Calculations on Hg1 S1 Se1 Zn1 (R3m) with DFT-PBE (remark: doubtful) yield a shear modulus (Hill average) of 16.81 GPa, a Young's modulus (Hill average) of 45.42 GPa, an elastic constant C11 of 70.63 GPa, an elastic constant C12 of 39.37 GPa, an elastic constant C13 of 35.28 GPa and an elastic constant C33 of 100.1 GPa.

With DFT-PBEsol, we obtain for cubic perovskite SrSnO3 a shear modulus (Hill average) of 95.31 GPa, a Young's modulus (Hill average) of 238.2 GPa, an elastic constant C11 of 310.4 GPa, an elastic constant C12 of 82.72 GPa, an elastic constant C44 of 84.63 GPa and a Poisson's ratio (Hill average) of 0.250.

Calculations on La1 Nb2 O8 Y1 (C2) with MACE-MPA-0 (machine-learned potential) yield a shear modulus (Hill average) of 47.62 GPa, a Young's modulus (Hill average) of 126.2 GPa, a highest zone-centre vibration of the computed cell of 766.6 cm⁻¹, a Poisson's ratio (Hill average) of 0.325, a longitudinal speed of sound in a polycrystal of 5.774 km/s and a transverse speed of sound in a polycrystal of 2.938 km/s.

Calculations on ordered TaAs0.5P0.5 (Pc) with r2SCAN+D3(BJ) yield a shear modulus (Hill average) of 123.2 GPa, a Young's modulus (Hill average) of 308.4 GPa, an energy of mixing from TaAs and TaP in the I41md structure of 18.47 meV/atom, a Poisson's ratio (Hill average) of 0.252, a longitudinal speed of sound in a polycrystal of 5.583 km/s and a transverse speed of sound in a polycrystal of 3.216 km/s.

Calculations on V2TaNbO8 (Imm2) with PET-OMat-S (machine-learned potential) yield a shear modulus (Hill average) of 83.08 GPa, a Young's modulus (Hill average) of 219.1 GPa, a highest zone-centre vibration of the computed cell of 800.8 cm⁻¹, an energy of mixing from VNbO4 and VTaO4 in the I41md structure of 0.266 meV/atom, a Poisson's ratio (Hill average) of 0.319 and a longitudinal speed of sound in a polycrystal of 7.202 km/s.

With PET-OMAD-S (machine-learned potential), we obtain for zincblende Si0.5Ge0.5 a shear modulus (Hill average) of 46.33 GPa, a Young's modulus (Hill average) of 115.7 GPa, an elastic constant C11 of 121.0 GPa, an elastic constant C12 of 54.60 GPa, an elastic constant C44 of 57.91 GPa and a Poisson's ratio (Hill average) of 0.249.

Calculations on fcc Ag with PET-OMAD-S (machine-learned potential) yield a shear modulus (Hill average) of 40.62 GPa, a Young's modulus (Hill average) of 108.8 GPa, an elastic constant C11 of 148.2 GPa, an elastic constant C12 of 94.59 GPa, an elastic constant C44 of 53.70 GPa and a Poisson's ratio (Hill average) of 0.339. Experimentally, it has a shear modulus of 30.3 GPa (293 K, isotropic aggregate), a Young's modulus of 75.8 GPa (fcc, average), a C11 of 124 GPa (A1, single crystal, 298 K, adiabatic), a C12 of 89.4 GPa (single crystal), a C44 of 46 GPa (cubic, single crystal, 298 K) and a Poisson's ratio of 0.38 (fcc).

Calculations on ordered Sn0.5Ge0.25Si0.25 (R3m) with PET-OMat-S (machine-learned potential) yield a shear modulus (Hill average) of 23.13 GPa, a Young's modulus (Hill average) of 58.96 GPa, an elastic constant C11 of 70.21 GPa, an elastic constant C12 of 26.51 GPa, an elastic constant C13 of 27.47 GPa and an elastic constant C33 of 91.35 GPa.

With PET-OMat-S (machine-learned potential), we obtain for Cu3 S3 Se1 Ta1 (R3m) a shear modulus (Hill average) of 23.52 GPa, a Young's modulus (Hill average) of 58.35 GPa, a highest zone-centre vibration of the computed cell of 404.6 cm⁻¹, an energy of mixing from Cu3TaS4 and Cu3TaSe4 in the P-43m structure of -2.341 meV/atom, a Poisson's ratio (Hill average) of 0.240 and a longitudinal speed of sound in a polycrystal of 3.620 km/s.

With DFT-r2SCAN, we obtain for zincblende GaN a shear modulus (Hill average) of 110.8 GPa, a Young's modulus (Hill average) of 279.4 GPa, an elastic constant C11 of 278.3 GPa, an elastic constant C12 of 153.2 GPa, an elastic constant C44 of 162.4 GPa and a Poisson's ratio (Hill average) of 0.261. In the lab, it shows a C11 of 285 GPa (4.7 K, picosecond acoustics). In the lab, GaN (F-43m) shows a Young's modulus of 293 GPa (film, Berkovich nanoindentation), a C12 of 149 GPa (film, 515 nm, 295 K, surface Brillouin scattering) and a C44 of 157.7 GPa (film, 515 nm, 295 K, surface Brillouin scattering). In the lab, GaN (P63mc) shows a Poisson's ratio of 0.18 (single crystal, 298 K). In the lab, GaN (wurtzite, P63mc) shows a shear modulus of 121 GPa (single crystal, indentation).

With DFT-PBE, we obtain for N2 O1 Ti2 (Cmc2_1) a shear modulus (Hill average) of 29.42 GPa, a Young's modulus (Hill average) of 80.46 GPa, a Poisson's ratio (Hill average) of 0.368, a longitudinal speed of sound in a polycrystal of 7.109 km/s and a transverse speed of sound in a polycrystal of 3.253 km/s.

With MACE-MPA-0 (machine-learned potential), we obtain for Li1 Na1 Nb1 O6 Ta1 (R3) a shear modulus (Hill average) of 56.48 GPa, a Young's modulus (Hill average) of 142.2 GPa, an elastic constant C11 of 182.2 GPa, an elastic constant C12 of 49.21 GPa, an elastic constant C13 of 56.71 GPa and an elastic constant C33 of 195.1 GPa.

With PET-OMat-S (machine-learned potential), we obtain for L10 CuNi (P4/mmm) a shear modulus (Hill average) of 67.62 GPa, a Young's modulus (Hill average) of 180.0 GPa, an energy of mixing from Ni and Cu in the Fm-3m structure of 40.28 meV/atom, a Poisson's ratio (Hill average) of 0.331, a longitudinal speed of sound in a polycrystal of 5.435 km/s and a transverse speed of sound in a polycrystal of 2.730 km/s. Measurements on Cu0.5Ni0.5 (alloy, Fm-3m) find a Young's modulus of 200 GPa (film, homogeneous annealed foil, (111) texture, in-plane, microtensile test).

Calculations on Ag1 Au5 Pt6 (I4mm) with PET-OMat-S (machine-learned potential) yield a shear modulus (Hill average) of 28.42 GPa, a Young's modulus (Hill average) of 80.72 GPa, a highest zone-centre vibration of the computed cell of 169.0 cm⁻¹ and an energy of mixing from PtAu and PtAg in the P4/mmm structure of -9.589 meV/atom.

With SevenNet-l3i5+D3(BJ) (machine-learned potential), we obtain for S5 Se1 Sn3 (P3m1) a shear modulus (Hill average) of 18.86 GPa, a Young's modulus (Hill average) of 48.04 GPa, an elastic constant C11 of 110.0 GPa, an elastic constant C12 of 41.90 GPa, an elastic constant C13 of 15.03 GPa and an elastic constant C33 of 29.99 GPa.

With Stillinger-Weber (force field), we obtain for Cd3Zn2Se4Te (Cm) a shear modulus (Hill average) of 29.32 GPa, a Young's modulus (Hill average) of 75.27 GPa, a Poisson's ratio (Hill average) of 0.283, a longitudinal speed of sound in a polycrystal of 4.142 km/s, a transverse speed of sound in a polycrystal of 2.277 km/s and an elastic Debye temperature of 252.6 K.

Calculations on SnPtS2Se2 (Imm2) with DFT-PBE yield a shear modulus (Hill average) of 24.06 GPa, a Young's modulus (Hill average) of 59.62 GPa and a Poisson's ratio (Hill average) of 0.239.

Calculations on C3 Mo2 Nb2 Ta2 (C2/m) with PET-MAD-S 1.6 (machine-learned potential) yield a shear modulus (Hill average) of 100.1 GPa and a Young's modulus (Hill average) of 262.9 GPa.

With PET-MAD-S 1.6 (machine-learned potential), we obtain for ordered CaTe0.5Se0.5 (P4/mmm) a shear modulus (Hill average) of 30.58 GPa, a Young's modulus (Hill average) of 74.46 GPa, an energy of mixing from CaTe and CaSe in the Fm-3m structure of 42.95 meV/atom, a Poisson's ratio (Hill average) of 0.217, a longitudinal speed of sound in a polycrystal of 4.578 km/s and a transverse speed of sound in a polycrystal of 2.751 km/s.

With SevenNet-l3i5 (machine-learned potential), we obtain for ordered Zr0.5Ti0.5Si (Pmn2_1) a shear modulus (Hill average) of 76.39 GPa and a Young's modulus (Hill average) of 194.5 GPa.

With PET-OMat-S+D3(BJ) (machine-learned potential), we obtain for In2 N4 Sc1 Y1 (Pmm2) a shear modulus (Hill average) of 96.80 GPa, a Young's modulus (Hill average) of 244.1 GPa, a Poisson's ratio (Hill average) of 0.261, a longitudinal speed of sound in a polycrystal of 6.625 km/s, a transverse speed of sound in a polycrystal of 3.767 km/s and an elastic Debye temperature of 533.4 K.

With DFT-PBEsol, we obtain for Pb1 S1 Sn1 Te1 (R3m) a shear modulus (Hill average) of 29.88 GPa, a Young's modulus (Hill average) of 75.41 GPa, an elastic constant C11 of 90.49 GPa, an elastic constant C12 of 29.01 GPa, an elastic constant C13 of 40.59 GPa and an elastic constant C33 of 73.55 GPa.

With PET-OMat-S+D3(BJ) (machine-learned potential), we obtain for InGaSeTe (Pm) a shear modulus (Hill average) of 14.44 GPa, a Young's modulus (Hill average) of 36.95 GPa and a Poisson's ratio (Hill average) of 0.280.

Calculations on ordered Ta0.5Nb0.5Ru (P4/mmm) with MACE-MPA-0 (machine-learned potential) yield a shear modulus (Hill average) of 65.40 GPa, a Young's modulus (Hill average) of 177.1 GPa, an elastic constant C11 of 324.2 GPa, an elastic constant C12 of 121.6 GPa, an elastic constant C13 of 142.9 GPa and an elastic constant C33 of 360.6 GPa.

With MACE-MPA-0 (machine-learned potential), we obtain for C3 Hf1 Nb1 Ta1 (P3m1) a shear modulus (Hill average) of 208.6 GPa, a Young's modulus (Hill average) of 517.1 GPa, an elastic constant C11 of 593.5 GPa, an elastic constant C12 of 181.8 GPa, an elastic constant C13 of 209.6 GPa and an elastic constant C33 of 590.9 GPa.

With MACE-MPA-0 (machine-learned potential), we obtain for cubic perovskite CaSnO3 (Pm-3m) a shear modulus (Hill average) of 83.07 GPa, a Young's modulus (Hill average) of 210.4 GPa, an elastic constant C11 of 288.8 GPa, an elastic constant C12 of 80.48 GPa, an elastic constant C44 of 71.37 GPa and a Poisson's ratio (Hill average) of 0.266. In experiments on CaSnO3 (Pnma), the shear modulus is 89.3 GPa (powder, ultrasonic interferometry).

Calculations on PtAgCu3 (R3m) with EAM (force field) yield a shear modulus (Hill average) of 37.32 GPa, a Young's modulus (Hill average) of 102.9 GPa, an elastic constant C11 of 210.9 GPa, an elastic constant C12 of 119.4 GPa, an elastic constant C13 of 97.95 GPa and an elastic constant C33 of 219.2 GPa.

Calculations on Cu1 K2 Na3 Sb2 (R3m) with SevenNet-0 (machine-learned potential) yield a shear modulus (Hill average) of 6.37 GPa, a Young's modulus (Hill average) of 16.88 GPa, a highest zone-centre vibration of the computed cell of 237.6 cm⁻¹, an energy of mixing from K5CuSb2 and Na5CuSb2 in the R-3m structure of -21.02 meV/atom, a Poisson's ratio (Hill average) of 0.326 and a longitudinal speed of sound in a polycrystal of 2.815 km/s.

With EAM (force field), we obtain for Pd3 Pt5 (I4/mmm) a shear modulus (Hill average) of 64.77 GPa, a Young's modulus (Hill average) of 180.3 GPa, a highest zone-centre vibration of the computed cell of 209.7 cm⁻¹, an energy of mixing from Pt and Pd in the Fm-3m structure of 3.457 meV/atom, a Poisson's ratio (Hill average) of 0.392 and a longitudinal speed of sound in a polycrystal of 4.485 km/s.

With SevenNet-l3i5+D3(BJ) (machine-learned potential), we obtain for Al3InP2O10 (P1) a shear modulus (Hill average) of 69.38 GPa, a Young's modulus (Hill average) of 170.5 GPa, a highest zone-centre vibration of the computed cell of 1075 cm⁻¹, an energy of mixing from In2PO5 and Al2PO5 in the P-1 structure of -122.4 meV/atom, a Poisson's ratio (Hill average) of 0.229 and a longitudinal speed of sound in a polycrystal of 6.891 km/s.

Calculations on SiGe5N8 (R-3m) with PET-OMat-S+D3(BJ) (machine-learned potential) yield a shear modulus (Hill average) of 185.5 GPa, a Young's modulus (Hill average) of 437.3 GPa, a highest zone-centre vibration of the computed cell of 836.1 cm⁻¹, an energy of mixing from Si3N4 and Ge3N4 in the Fd-3m structure of 1.565 meV/atom, a Poisson's ratio (Hill average) of 0.179 and a Vickers hardness (empirical estimate) of 28.00 GPa.

With DFT-PBE, we obtain for Al1 N4 Sc2 Y1 (R3m) a shear modulus (Hill average) of 121.4 GPa, a Young's modulus (Hill average) of 301.1 GPa, an elastic constant C11 of 364.2 GPa, an elastic constant C12 of 121.8 GPa and an elastic constant C13 of 88.16 GPa.